First-principles data

antifluorite Na2S in Fm-3m by r2SCAN => formation energy -1.29 eV/atom; vs experiment: formation enthalpy -365 kJ/mol (298 K, thermochemical tables)
trigonal Hf3Se5Te in No. 156 by BEEF-vdW => formation energy -1.23 eV/atom
BeCd4S2Se3 in Imm2 by PET-OMat-S (machine-learned potential) => formation energy -0.62 eV/atom
NaLiSeO4 in I-4 by PBEsol => formation energy -1.43 eV/atom
monoclinic Ga2In2N3As in No. 8 by PBEsol => formation energy 0.05 eV/atom
Sc3Si5 in P-62m by r2SCAN => formation energy -0.64 eV/atom; vs experiment: Sc3Si5 (AlB2 type, P6/mmm): formation enthalpy -569 kJ/mol (298 K)
LaPtSi2 in R-3m by r2SCAN => formation energy -1.01 eV/atom
orthorhombic W2Nb2CN3 in No. 38 by r2SCAN => formation energy -0.80 eV/atom
ZrZn6 in Fm-3m by HSE06 (remark: doubtful: it includes the strain energy of another functional's geometry) => formation energy 0.05 eV/atom
monoclinic Pb3CdTe4 in No. 12 by optB86b-vdW (remark: doubtful: it includes the strain energy of another functional's geometry) => formation energy -0.36 eV/atom
monoclinic La2YCuO6 in No. 10 by r2SCAN+D3(BJ) (remark: doubtful: it includes the strain energy of another functional's geometry) => formation energy -3.00 eV/atom
rhombohedral ZrNb2Si2C5 in No. 160 by HSE06 => formation energy 0.04 eV/atom
Li3Y6Al2In in Immm by PBEsol => formation energy -0.27 eV/atom
cubic Ba2InPO6 in No. 225 by PBEsol => formation energy -2.32 eV/atom
L12 Pt3In in Pm-3m by LDA => formation energy -0.38 eV/atom
orthorhombic Cs4Ag2CuAuTe4 in No. 44 by HSE06 => formation energy -0.76 eV/atom
Zr2GaSb3 in P-4m2 by SCAN => formation energy -0.66 eV/atom
rhombohedral MgGa2GeO6 in No. 146 by HSE06 (remark: doubtful: it includes the strain energy of another functional's geometry) => formation energy -2.10 eV/atom
tetragonal BeZnSi2P4 in No. 82 by HSE06 => formation energy -0.41 eV/atom
orthorhombic Fe2Co in No. 65 by r2SCAN => formation energy -0.17 eV/atom
monoclinic In3Al3As5Sb in No. 8 by optB88-vdW (remark: doubtful: it includes the strain energy of another functional's geometry) => formation energy -0.34 eV/atom
rhombohedral Li3LuBr6 in No. 146 by rSCAN (remark: doubtful: it includes the strain energy of another functional's geometry) => formation energy -1.97 eV/atom
orthorhombic Ni2Sn in No. 59 by PBEsol => formation energy -0.10 eV/atom
tetragonal CaRhSi3 in No. 107 by LDA => formation energy -0.69 eV/atom
Na2AgAuTe2 in P-6m2 by PBEsol => formation energy -0.48 eV/atom
monoclinic ordered Na0.25Li0.75Cl0.5I0.5 in No. 5 by PBEsol => formation energy -1.59 eV/atom
monoclinic La3AsP in No. 12 by r2SCAN => formation energy -1.41 eV/atom
NaScH4 in Cmcm by PBEsol => formation energy -0.20 eV/atom
trigonal Ba3In2WO9 in No. 164 by PBEsol => formation energy -2.42 eV/atom
α-Bi2SeO5 by LDA (remark: doubtful: it includes the strain energy of another functional's geometry) => formation energy -1.44 eV/atom; vs experiment: formation enthalpy -884.5 kJ/mol (polycrystal, 298.15 K, decomposition equilibrium)
trigonal CuAsS in No. 164 by r2SCAN+SOC => formation energy -0.17 eV/atom; vs experiment: CuAsS (Pnma): formation enthalpy -64.3 kJ/mol (at 298 K, by electromotive force measurements)
Cu2SnGeP4 in I-4 by PET-OMAD-S (machine-learned potential) => formation energy -0.03 eV/atom